* LiAsF6 in R-3, -1% uniaxial strain along [11-20]: GGA-PBEsol mean atomic volume 12.2 Å3/atom
* Y2GeSnO7 in Cm, -0.75% biaxial strain in the (010) plane: GGA-PBE mean atomic volume 15.2 Å3/atom
* RuGe in F-43m: PET-OMat-S (machine-learned potential) mean atomic volume 20.8 Å3/atom
* Sn2CsCl5 in I4/mcm, +2% biaxial strain in the (001) plane: PET-OMat-S (machine-learned potential) mean atomic volume 33.9 Å3/atom; vs experimental value: unstrained Sn2CsCl5 (I4/mcm): volume = 30.91 Å³/atom (diffraction)
* ordered Ga1.5Al0.5O3 in Cm, -0.8% biaxial strain in the (001) plane: PET-OMat-S (machine-learned potential) mean atomic volume 10.6 Å3/atom
* SnGeSb2Te5 in R3m, -3.6% biaxial strain in the (0001) plane: rev-vdW-DF2 mean atomic volume 30.8 Å3/atom
* In8P7As in R3, -3.6% uniaxial strain along [0001]: PBE+D4 mean atomic volume 23.1 Å3/atom
* ordered In0.5Al1.5O3 in R32, R3 order with 38% unlike pairs: GGA-PBE mean atomic volume 9.8 Å3/atom
* Nb3RuO8 in Immm: MACE-MPA-0 (machine-learned potential) mean atomic volume 11.9 Å3/atom
* Rb2CrW5O18 in Cmmm: PBE+U mean atomic volume 14.3 Å3/atom
* MnFeNi in P3m1: SevenNet-0 (machine-learned potential) mean atomic volume 10.6 Å3/atom
* VSnAs2Cl2 in P2/m, at 1.5 GPa: rVV10 mean atomic volume 22.1 Å3/atom
* SbB4As5 in R3m: r²SCAN mean atomic volume 16.4 Å3/atom
* RuMo in P-6m2, +0.8% biaxial strain in the (0001) plane: GGA-PBEsol mean atomic volume 14.5 Å3/atom
* MgZn7O8 in Pm, +0.8% biaxial strain in the (010) plane: rigid-ion Morse (force field) mean atomic volume 11.8 Å3/atom
* Zr3GeO8 in Immm, -1% uniaxial strain along [010]: GGA-PBE mean atomic volume 12.2 Å3/atom; vs experimental value: unstrained Zr3GeO8 (I-42m): volume = 10.91 Å³/atom (diffraction)